DFT results

In2AlGaAs4 [Pm] by DFT-PBE → shortest In–neighbor distance in the first coordination shell 2.636 angstrom, longest In bond length in the first coordination shell 2.673 angstrom
ε-Bi₂O₃ by DFT-PBEsol → unit-cell parameter b 12.64 angstrom, c-axis length 5.596 angstrom, D_calc 8.868 g/cm^3, ⟨d_NN⟩ 2.129 angstrom, shortest Bi–neighbor distance in the first coordination shell 2.111 angstrom, longest Bi bond length in the first coordination shell 2.523 angstrom [observed: a = 4.955, b = 12.73, c = 5.585 Å (293 K, diffraction, on the paper's own axes); Bi2O3 (α, P21/c): density = 9.4 g/cm³ (X-ray density)]
CaMnSnO₄ [Imma] by DFT (LDA) → calculated VBM–CBM gap 0.00 eV
ordered In₀.₅Al₀.₅N [P3m1], +2% uniaxial strain along [0001] by DFT-PBE → lowest optical phonon frequency at Γ (imaginary shown as negative) 143.0 1/cm
SiO₂ [Cmcm], +1% biaxial strain in the (100) plane by non-SCC DFTB (tight binding) → E_strain 1.123 meV/atom, average in-plane normal stress (+ tensile, − compressive) 1.048 GPa
YScAl₂O₆ [I-42m] by DFT-r2SCAN → harmonic mean of the directional hole effective masses 1.108 m_e
CsCl-type InRh [Pm-3m] by DFT-r2SCAN → D(E) averaged from about 0.2 eV below to about 0.2 eV above E_F 0.524 states/eV per atom, mean Fermi velocity ⟨v_F⟩ 4.003 10⁵ m/s
YAlSe₃ [P6₃/mmc] by DFT-PBE (remark: doubtful: it includes the strain energy of another functional's geometry) → formation energy from the elements -1.24 eV/atom
LaTiAsO₆ [P312] by DFT-PBE → lowest optical phonon frequency at Γ (imaginary shown as negative) 103.1 1/cm, relative permittivity ε_r (electronic contribution, averaged over directions) 4.698, polarization-averaged long-wavelength refractive index 2.167, signed birefringence (n_ε − n_ω) -0.204
NaCl-type VH by DFT-PBEsol → volume 7.4 Å³/atom
ordered W₀.₇₅Mo₀.₂₅S₃ [P4/mmm] by LAK (remark: doubtful) → D(E) averaged from about 0.4 eV below to about 0.4 eV above E_F 0.555 states/eV per atom
HfZrFe₂Al₂ [P-62m] by PET-OMat-S (machine-learned potential) → volume 15.6 Å³/atom
AuCdGe8 [Cmmm] by DFT-PBEsol → volume 20.5 Å³/atom
NbPt₃S₄Se₄ [P2/m] by rVV10 → formation energy from the elements -0.45 eV/atom
SnSi₃CGe₃ [Pmm2] by GFN1-xTB (tight binding) → D(E) averaged from about 0.2 eV below to about 0.2 eV above E_F 0.113 states/eV per atom
IrPtNi2Si4 [Pm], +2.4% biaxial strain in the (100) plane by DFT-PBE → D(E) averaged from about 0.2 eV below to about 0.2 eV above E_F 0.337 states/eV per atom
TaSbO₅ [Pm] by DFT-PBEsol → average Sb-site bond length (6 nearest neighbors) 1.980 angstrom
BeZnSe2 [P3m1] by optB88-vdW → formation energy from the elements -0.68 eV/atom
GeAl₂SiO₆ [P-6m2], at 3 GPa by RPBE → D(E) averaged from about 0.2 eV below to about 0.2 eV above E_F 0.168 states/eV per atom
K₂ReF₄Cl₂ [P4/mmm], at 6 GPa by DFT-PBE → volume 17.5 Å³/atom
orthorhombic GeS [Pnma], -2% uniaxial strain along [001] by rev-vdW-DF2 → longest Ge bond length in the first coordination shell 2.475 angstrom, mean transverse normal strain 0.536 %
SrLaCuO₄ [Cmmm] by DFT-r2SCAN (remark: doubtful: the average over energy may be far from the value at the Fermi level itself, and can even change the other way) → D(E) averaged from about 0.4 eV below to about 0.4 eV above E_F 0.257 states/eV per atom
hexagonal close-packed Zn, at 15 GPa by DFT-r2SCAN → lattice parameter along the a axis 2.609 angstrom, c-axis length 4.248 angstrom, D_calc 8.671 g/cm^3, ⟨d_NN⟩ 2.604 angstrom, shortest Zn–neighbor distance in the first coordination shell 2.604 angstrom, longest Zn bond length in the first coordination shell 2.604 angstrom [observed: Zn (hcp, P63/mmc) at ambient pressure: a = 2.66, c = 4.94 Å (298 K), density = 7100 kg/m³ (293 K)]
DyBi₂O₄F [P4/mmm] by SevenNet-l3i5 (machine-learned potential) (remark: without LO-TO splitting) → maximum zone-center phonon frequency (no LO-TO splitting) 536 1/cm
Ga₂AlN₃ [P6₃mc], +1.12% shear strain between [0001] and [11-20] by PET-MAD-S 1.6 (machine-learned potential) → E_strain 0.449 meV/atom, τ 1.139 GPa
ordered Hf₀.₅Zr₀.₅O₂ [P-4m2], +4.5% biaxial strain in the (001) plane, other dimensions held by revPBE → E_strain 71.31 meV/atom, average in-plane normal stress (+ tensile, − compressive) 20.08 GPa
W₃CrO₁₂ [Cm], at 5 GPa by DFT-PBEsol → volume 13.2 Å³/atom
CdSiP2 [P-4m2], at 2 GPa by HSEsol → calculated minimum direct band gap 1.234 eV [observed: CdSiP2 (chalcopyrite, I-42d) at ambient pressure: smallest direct gap = 2.65 eV (293 K, thermoreflectance)]
WMoSe₂Te₂ [P-6m2] by DFT (LDA) → calculated VBM–CBM gap 0.65 eV
ZrVP [Pnma], -0.5% biaxial strain in the (100) plane by DFT-r2SCAN → D(E) averaged from about 0.4 eV below to about 0.4 eV above E_F 0.456 states/eV per atom, E_strain 0.899 meV/atom, average in-plane normal stress (+ tensile, − compressive) -1.729 GPa
Ge5Si [P3m1], +2.25% biaxial strain in the (11-20) plane, other dimensions held by DFT-PBE → lowest optical phonon frequency at Γ (imaginary shown as negative) 57.71 1/cm
LaOBiS₂, 2D sheet, -1.6% biaxial strain in its plane by DFT-PBE → valence band maximum below the vacuum level 5.19 eV